Computed values

According to r2SCAN+D3(BJ), TaHfS2Se2 (Cm) has a density of states within about 0.4 eV of the Fermi level of 0.323 states/eV per atom.
According to r2SCAN, the Ag_Mg^{0} defect in CuAgAuY3Mg3 (P3) (periodic cell with 27 atoms) has a density of states within about 0.4 eV of the Fermi level of 0.746 states/eV per atom.
At the MS-PBEl level, PdTi2N (R-3m) (remark: doubtful: the average over energy may be far from the value at the Fermi level itself, and can even change the other way) shows a density of states within about 0.4 eV of the Fermi level of 0.613 states/eV per atom.
At the HSE06 level, Pb substituting for In (site 1 of 2) in Mg12AuIn3 (P4/mmm) (1 in 6) shows a density of states within about 0.4 eV of the Fermi level of 0.369 states/eV per atom.
According to r2SCAN, the V_Zr^{0} defect (15-fold site) in InZr3N (Cmcm) (periodic cell with 30 atoms) has a density of states within about 0.4 eV of the Fermi level of 0.601 states/eV per atom.
According to HSE06, Cu substituting for Ni in YRh2NiB (P2/m) (1 in 6) has a density of states within about 0.4 eV of the Fermi level of 0.214 states/eV per atom.
At the optB88-vdW level, Sn8IrCoRu2Ca4 (Cm) shows a density of states within about 0.4 eV of the Fermi level of 0.536 states/eV per atom.
At the PBEsol level, Ti5C2N3 (Immm) shows a density of states within about 0.4 eV of the Fermi level of 0.339 states/eV per atom, a shear modulus (Hill average) of 209.6 GPa, a Young's modulus (Hill average) of 505.9 GPa, a Poisson's ratio (Hill average) of 0.207, a longitudinal speed of sound in a polycrystal of 10.32 km/s and a transverse speed of sound in a polycrystal of 6.275 km/s. Experimentally, Ti5C2N3 (alloy, Fm-3m) has a Young's modulus of 459 GPa (298 K, sound velocity) and a Poisson's ratio of 0.212 (298 K, sound velocity). Experimentally, TiC0.40N0.60 (rocksalt (B1), Fm-3m) has a shear modulus of 200 GPa (ceramic, 300 K, surface Brillouin scattering).
At the r2SCAN level, the Cs_Ba defect (site 1 of 2) in InBa3Sb2O9 (P-3m1) (with 16.7% cesium) shows a density of states within about 0.4 eV of the Fermi level of 0.035 states/eV per atom.
At the r2SCAN level, Al2AgMn (P4/mmm) shows a density of states within about 0.4 eV of the Fermi level of 0.350 states/eV per atom, a spin polarisation near the Fermi level of -9.81 % and a largest spin moment on one atom of 3.111 μB.
According to LDA, the Na_Ge defect in Sc5Ge3 (P63/mcm) (1/12 substitution) has a density of states within about 0.4 eV of the Fermi level of 0.836 states/eV per atom.
At the BLYP level, the V_Pd^{0} defect (site 4 of 5) in ordered Ba0.5Ca0.5Pd5 (Pmmm) (periodic cell with 24 atoms) shows a density of states within about 0.4 eV of the Fermi level of 0.878 states/eV per atom.
According to r2SCAN+D3(BJ), Ta substituting for Ge (site 2 of 3) in IrGe4 (P3121) (1 in 24) has a density of states within about 0.4 eV of the Fermi level of 0.210 states/eV per atom.
According to AM05, Ni3Fe3Mn (R3m) (remark: doubtful) has a density of states within about 0.4 eV of the Fermi level of 1.429 states/eV per atom, a spin polarisation near the Fermi level of -22.52 % and a largest spin moment on one atom of 2.132 μB.
According to MS-B86bl, the V_Y^{0} defect in Al3NiY3Ge2 (P31m) (periodic cell with 27 atoms) has a density of states within about 0.4 eV of the Fermi level of 0.401 states/eV per atom.
According to PBEsol, the Ru_Rh defect in Rh3Cr (Pm-3m) (1/24 substitution) has a density of states within about 0.4 eV of the Fermi level of 0.998 states/eV per atom, a spin polarisation near the Fermi level of 31.82 % and a largest spin moment on one atom of 1.730 μB.
At the mBEEF level, the Ti_Zr defect in Zr2HfScN (P2/m) (1/12 substitution) shows a density of states within about 0.4 eV of the Fermi level of 0.879 states/eV per atom.
At the LDA level, a neutral Ge vacancy (site 1 of 4) in Sn5Ge7 (P2) (24-atom cell) shows a density of states within about 0.4 eV of the Fermi level of 0.293 states/eV per atom.
At the HSE06 level, the Li_W defect in WHfSi (Pnma) (1/8 substitution) shows a density of states within about 0.4 eV of the Fermi level of 0.285 states/eV per atom.
According to r2SCAN+D3(BJ)-ATM, Cu7In6 (R-3m) has a density of states within about 0.4 eV of the Fermi level of 0.282 states/eV per atom.
According to AM05, ordered FeGa0.5Al0.5 (Fm-3m) has a density of states within about 0.4 eV of the Fermi level of 1.144 states/eV per atom, a spin polarisation near the Fermi level of -55.05 % and a largest spin moment on one atom of 0.681 μB.
At the AM05 level, MoNb2Ge2 (P4/mbm) shows a density of states within about 0.4 eV of the Fermi level of 0.653 states/eV per atom.
At the LDA level, Ta9Nb2 (C2/m) shows a density of states within about 0.4 eV of the Fermi level of 1.367 states/eV per atom.
At the HSE06 level, the Zn_Ga^{0} defect (site 1 of 5) in Ga7ZnCa2 (P-4m2) (periodic cell with 30 atoms) shows a density of states within about 0.4 eV of the Fermi level of 0.209 states/eV per atom.
According to optPBE-vdW, InNi3N (Pm-3m) has a density of states within about 0.4 eV of the Fermi level of 0.500 states/eV per atom.
At the HSE06 level, the Pt_Cu defect in Cu2GeTe3 (Cm) (1/10 substitution) shows a density of states within about 0.4 eV of the Fermi level of 0.189 states/eV per atom.
According to PBEsol, the Ge_Sb defect in Ti4C2SbP (P-6m2) (1/4 substitution) has a density of states within about 0.4 eV of the Fermi level of 0.444 states/eV per atom.
According to v2-sregTM, Au substituting for Cu in TaCo4Cu (F-43m) (1 in 4) has a density of states within about 0.4 eV of the Fermi level of 1.075 states/eV per atom, a spin polarisation near the Fermi level of -45.27 %, a net spin moment of the cell of 17.11 μB and a largest spin moment on one atom of 1.235 μB.
According to vdW-DF-cx, Ni3Co3Cr2 (Fmmm) (remark: doubtful) has a density of states within about 0.4 eV of the Fermi level of 1.225 states/eV per atom, a spin polarisation near the Fermi level of 59.31 % and a largest spin moment on one atom of 1.611 μB.
At the LDA level, BaSi2 (P6/mmm) shows a density of states within about 0.4 eV of the Fermi level of 0.548 states/eV per atom.
At the PBEsol level, the V_Ba^{0} defect in MoTiBa2O6 (I4/mmm) (periodic cell with 30 atoms) shows a density of states within about 0.4 eV of the Fermi level of 0.287 states/eV per atom.
According to r2SCAN, the V_S^{0} defect (site 4 of 4) in ordered In1.5Ga1.5S4 (Imm2) (periodic cell with 28 atoms) (remark: doubtful: the average over energy may be far from the value at the Fermi level itself, and can even change the other way) has a density of states within about 0.4 eV of the Fermi level of 0.193 states/eV per atom.